Simulation summary

[HSE06 hybrid DFT] In₅PBi₂Sb₂ (C2/m): mean atomic volume = 28.8 Å3/atom
[MS2] SrMgSF2 (P4mm): mean atomic volume = 17.5 Å3/atom
[r2SCAN meta-GGA] AlLiF₄ (Cmmm): mean atomic volume = 9.6 Å3/atom
[DFT (PBEsol)] PbSr₂O₄ (P2₁/m), at a pressure of 4 GPa: mean atomic volume = 17.0 Å3/atom [measured: PbSr2O4 (Pbam) at ambient pressure: volume = 15.47 Å³/atom (diffraction)]
[r2SCAN meta-GGA] NbNiGe (P4/nmm): mean atomic volume = 14.2 Å3/atom
[DFT (PBEsol)] CuBC4N4 (P-43m): mean atomic volume = 15.5 Å3/atom
[DFT (PBEsol)] H₂MgO₂ (Cm): mean atomic volume = 7.7 Å3/atom [measured: H2MgO2 (P-3m1): volume = 8.20 Å³/atom (diffraction)]
[DFT (PBEsol)] BaPt2As (I-42d), at 1 GPa: mean atomic volume = 26.7 Å3/atom
[HSE06+D3(BJ)] ordered Al₂Se₁.₅S₁.₅ (Cm), uniaxially strained by -1% along [001]: mean atomic volume = 20.2 Å3/atom
[HISS+SOC] WV (Fd3̄m): mean atomic volume = 14.4 Å3/atom
[r2SCAN+D3(BJ)-ATM] MgRb₂ICl₃ (Immm): mean atomic volume = 33.3 Å3/atom
[optB88-vdW] Ni₂Co (I4/mmm), biaxially strained by +1% in the (001) plane: mean atomic volume = 10.9 Å3/atom
[HISS+SOC] SrCaSb2O4Cl2 (Amm2): mean atomic volume = 17.8 Å3/atom
[AM05] Sr4Ti3O10 (I4/mmm), +1% biaxial strain in the (001) plane: mean atomic volume = 12.7 Å3/atom
[r2SCAN+D3(BJ)] ordered Ga₀.₈₇₅Al₀.₁₂₅S (P3m1), uniaxially strained by +0.5% along [112̄0]: mean atomic volume = 21.6 Å3/atom
[DFT (PBEsol)] CaO₂ (Immm), at a pressure of 5 GPa: mean atomic volume = 12.0 Å3/atom